DFT results

ZrNa2SeO6 (R-3, #148) (+2% biaxial (0001) strain at constant perpendicular cell length) was studied in DFT (PBEsol) (remark: doubtful: two programs disagree under PBEsol), where its energy relative to the unstrained cell equals 8.887 meV/atom.

Within MVS, C18H12N4 (P-1) (at 1.5 GPa) is found to have a calculated smallest direct gap of 1.702 eV.

Within HSE06 hybrid DFT, ramsdellite TiO2 (Pnma) is found to have a lattice constant a of 9.428 Å, a lattice constant b of 2.954 Å, a lattice constant c of 4.893 Å, a density of 3.893 g/cm³, a mean distance to the nearest neighbour of 1.884 Å and a shortest distance from O to its first shell of neighbours of 1.877 Å. Experimentally, TiO2 (Pnma) has a = 9.459, b = 2.958, c = 4.902 Å (diffraction, on the paper's own axes) and a density of 3.87 g/cm³ (TiO2-R (ramsdellite)).

Within r2SCAN meta-GGA, NiPtTi2Si2 (R3m, #160) (+2.4% [11-20] uniaxial strain) is found to have a median energy of the optical transitions of 2.933 eV, an energy relative to the unstrained cell of 5.943 meV/atom and a uniaxial stress, positive in tension of 5.309 GPa.

AlSrGeH (P3m1, #156) was studied in DFT-LDA (remark: without LO-TO splitting), where its highest zone-center phonon equals 1231 cm⁻¹. Measurements on it find a highest zone-centre phonon of 1250 cm⁻¹ (powder, infrared and inelastic neutron scattering).

Within DFT (PBEsol), Dy2CuGa (P4/mmm) (-0.75% uniaxial strain along [001]) (remark: not the ground state) is found to have a calculated band gap of 0.00 eV.

Ni3PdS4 (P-43m, #215) was studied in WC, where its calculated band gap equals 0.00 eV.

Within DFT-LDA, Al2InCr (I4/mmm, #139) is found to have a magnetic moment of 0.00 μB per atom.

In5As3S3 (Pmm2) (+1.2% biaxial strain in the (010) plane) was studied in PET-MAD-S 1.6 (machine-learned potential), where its volume equals 29.1 Å³ per atom.

TiMoMn4 (F-43m) (+0.8% biaxial strain in the (001) plane) was studied in v2-sregTM, where its calculated band gap equals 0.00 eV.

Pt2VTe6 (P-3m1, #164) was studied in DFT-LDA, where its calculated band gap equals 0.00 eV.

Within PET-OMAD-S (machine-learned potential), Zn3AuPdNi (I4/mmm, #139) (-0.75% biaxial strain parallel to (110)) is found to have a volume of 13.4 Å³ per atom.

Y4CaSrO8 (Amm2, #38) (-2.4% biaxial strain parallel to (001)) was studied in r2SCAN meta-GGA, where its energy relative to the unstrained cell equals 13.78 meV/atom and its mean in-plane stress, positive in tension equals -6.263 GPa.

Zn2Hg2STe3 (Pmmm, #47) was studied in MACE-MPA-0 (machine-learned potential), where its formation energy equals -0.09 eV per atom.

Zn3SSeTe (Imm2) was studied in DFT (PBEsol) (remark: doubtful), where its static dielectric constant equals 10.8.

Within SCAN+rVV10, Cd7Se6Te (R3m, #160) is found to have a calculated band gap of 0.24 eV.

SnCdPb2S4 (P4mm, #99) (+0.5% biaxial strain parallel to (001)) was studied in PET-OMat-S (machine-learned potential), where its energy relative to the unstrained cell equals 0.484 meV/atom and its mean in-plane stress, positive in tension equals 0.608 GPa.

Ba3Sc4O9 (R-3) was studied in DFT (PBEsol) (remark: doubtful), where its hole mass (harmonic mean over directions) equals 1.460 m_e.

Within DFT (PBEsol), FeGe2 (C2/m) (remark: without LO-TO splitting) is found to have a highest zone-center phonon of 347 cm⁻¹.

Ag3TeO3F3 (R3, #146) was studied in r2SCAN meta-GGA, where its calculated smallest direct gap equals 0.500 eV.

Within r2SCAN meta-GGA, Cu3Ni4Co (P2/m, #10) is found to have a density of states within about 0.2 eV of the Fermi level of 0.846 states/eV per atom, a spin polarisation near the Fermi level of -60.46 % and a largest spin moment on one atom of 1.997 μB.

Within r2SCAN meta-GGA, Ru2Ni3Co5 (Amm2, #38) is found to have a magnetic moment of 1.20 μB per atom.

Within DFT (PBEsol), FeUS3 (Cmcm, #63) (+0.8% [001] uniaxial strain) is found to have a lattice constant a of 3.624 Å, a lattice constant b of 10.29 Å, a lattice constant c of 8.501 Å, a density of 8.172 g/cm³, a mean distance to the nearest neighbour of 2.368 Å and a shortest distance from Fe to its first shell of neighbours of 2.266 Å.

GaZn5Mn2 (Pbam, #55) was studied in BLYP (remark: doubtful: it includes the strain energy of another functional's geometry), where its formation energy equals -0.03 eV per atom.

GaPt4Fe3 (Pmmm, #47) was studied in PET-OMat-S (machine-learned potential), where its shear modulus (Hill average) equals 100.8 GPa, its Young's modulus (Hill average) equals 257.6 GPa, its Poisson's ratio (Hill average) equals 0.279, its longitudinal speed of sound in a polycrystal equals 4.584 km/s, its transverse speed of sound in a polycrystal equals 2.540 km/s and its elastic Debye temperature equals 353.6 K.

Within DFT (PBEsol), AlTi4N3 (P6_3/mmc, #194) (shear strain of +3.6% between the [1-100] and [11-20] directions) is found to have an energy relative to the unstrained cell of 6.812 meV/atom and a shear stress of 5.479 GPa.

Be2HgMgCd4Te8 (Imm2, #44) (shear strain of +2.4% between the [001] and [010] directions) was studied in PBE0, where its calculated smallest direct gap equals 2.331 eV.

La2YSbAs (Pmc21) was studied in r2SCAN meta-GGA, where its formation energy equals -1.33 eV per atom.

Within DFT (PBEsol), Li2HfF6 (lithium hexafluorohafnate) (P-31m, #162) is found to have an elastic constant C33 of 118.2 GPa, an elastic constant C44 of 46.45 GPa, a Poisson's ratio (Hill average) of 0.242, a longitudinal speed of sound in a polycrystal of 4.636 km/s, a transverse speed of sound in a polycrystal of 2.703 km/s and an elastic Debye temperature of 401.5 K.

Within HSE06 hybrid DFT, WFeO4Cl (Pmmn, #59) (parallel spins) is found to have a largest spin moment on one atom of 4.192 μB.

Within DFT (PBEsol), a free-standing 2D crystal of GeSeTe (under an in-plane biaxial strain of +1%) is found to have a lowest optical phonon at the zone centre (negative if imaginary) of 71.23 cm⁻¹.

InMn4Zr (F-43m, #216) (moments at tetrahedral angles) was studied in DFT (PBEsol), where its density of states within about 0.2 eV of the Fermi level equals 1.402 states/eV per atom, its largest spin moment on one atom equals 0.693 μB and its energy relative to the parallel start equals 4.956 meV per Mn atom.